Simulation summary

Within DFT-PBEsol, Al₃In₂As₅ (112̄0) in R3m (6.2 Å slab) is found to have a surface formation energy of 0.70 J/m^2. Within PET-OMat-S (machine-learned potential), a neutral Mn vacancy in a sheet of Mn2PAsS6 (30-atom cell, from the pure elements) is found to have a defect formation energy of 1.35 eV. Within DFT-PBE, B20 CrSi (001) (9.1 Å slab) (remark: doubtful: it includes the strain energy of another functional's geometry) is found to have a surface formation energy of 2.34 J/m^2. Within MACE-MPA-0+D3(BJ) (machine-learned potential), a two-dimensional structure of GaInS₂ in P3m1 (1-layer-thick film) is found to have a cleaving energy of 0.34 J/m^2. V₂Nb₂CN₃ (100) in Imm2 (4.3 Å slab) was studied in MACE-MPA-0 (machine-learned potential), where its surface formation energy equals 2.17 J/m^2. Si2GeC in P-4m2 was studied in GFN1-xTB (tight binding), where its electronic density of states near the Fermi level (within about 0.4 eV) equals 0.112 states/eV per atom, its shear modulus (VRH average) equals 65.79 GPa, its E_VRH equals 167.9 GPa, its Poisson's ratio (Voigt–Reuss–Hill average) equals 0.276, its polycrystalline longitudinal sound velocity equals 7.707 km/s and its vt (polycrystal) equals 4.284 km/s. As measured, Zn (P63/mmc) has a work function of 4.4 eV (thermionic emission). Within DFT-PBE, face-centered cubic Zn (001) (9.6 Å slab) is found to have a WF of 4.45 eV. The (101) surface of L10 NiFe in P4/mmm (12.4 Å film) was studied in DFT-PBE, where its magnetic moment equals 1.66 Bohr magnetons per atom. The (11-20) surface of NiAs-type AlAs in P63/mmc (3.7 Å film) was studied in DFT-PBEsol, where its surface formation energy equals 0.38 J/m^2. A two-dimensional structure of SnZrSe₄ was studied in DFT (LDA), where its lattice parameter along the a axis equals 3.710 angstrom, its cell parameter along the b axis equals 6.590 angstrom, its mean distance to the closest neighbouring atom equals 2.663 angstrom, its geometric thickness (center to center of the outermost atoms) equals 3.170 angstrom and its avg. distance from Sn to its 6 NNs equals 2.698 angstrom. The (100) surface of TiTaGe2Si2 in C2 (8.6 Å film) was studied in DFT-PBE, where its WF equals 4.32 eV. A phosphorus atom occupying an oxygen lattice site in ZnO in P4₂/mnm (1-in-16 replacement) was studied in DFT-PBEsol, where its substitution energy equals 4.75 eV. Within TPSS, NbAlBa₂O₆ in Pmm2 is found to have a calculated E_gap of 0.26 eV. When HfO2 (P21/c) is measured, a = 5.116, b = 5.172, c = 5.295 Å (on the paper's own axes) and the density is 10.108 g/cm³ (monoclinic, baddeleyite type, 298 K, X-ray density). monoclinic HfO2 in P21/c was studied in DFT (r2SCAN), where its lattice parameter along the a axis equals 5.114 angstrom, its cell parameter along the b axis equals 5.181 angstrom, its c equals 5.296 angstrom, its mass density equals 10.10 g/cm^3, its mean distance to the closest neighbouring atom equals 2.074 angstrom and its cell angle beta (conventional cell) equals 99.47 deg. Within hybrid DFT (HSE06), Ba2SrTi3O9 in P4mm is found to have a calculated widest band gap in the vicinity of the Fermi level of 3.315 eV and a calculated energy gap between occupied and unoccupied states of 3.315 eV. A sheet of BiSbS3 in P21/m (2 layers) was studied in DFT (r2SCAN), where its electron band mass equals 0.18 m₀.